{"compound": "(601)-oriented monoclinic Fe8Co2Ga surface", "space_group": "C2/m, No. 12", "method": "r2SCAN meta-GGA", "WF [eV]": 4.81}
{"compound": "(10-11)-oriented trigonal TbAl2Ge2 surface", "space_group": "P-3m1, No. 164", "method": "r2SCAN meta-GGA", "WF [eV]": 3.48}
{"compound": "(110)-oriented fcc Co surface", "method": "r2SCAN meta-GGA", "WF [eV]": 4.55, "measured": "Co (fcc, Fm-3m): work function 5 eV"}
{"compound": "(101)-oriented beta-FeSi2 surface", "system": "no spin", "method": "r2SCAN meta-GGA", "WF [eV]": 4.91, "measured": "FeSi2 (Cmce): work function 4.7 eV (film, ultraviolet photoelectron spectroscopy)"}
{"compound": "(101)-oriented orthorhombic YNiSi surface", "space_group": "Pnma, No. 62", "system": "no spin", "method": "r2SCAN meta-GGA", "WF [eV]": 2.79}
{"compound": "(201)-oriented V-phase Sc2AlSi2 surface", "method": "r2SCAN meta-GGA", "WF [eV]": 4.04}
{"compound": "zinc-blende GaBi", "space_group": "F-43m", "system": "(100) surface", "method": "r2SCAN+rVV10", "WF [eV]": 4.30}
{"compound": "(010)-oriented orthorhombic TiW surface", "space_group": "Cmmm, No. 65", "method": "r2SCAN meta-GGA", "WF [eV]": 4.38}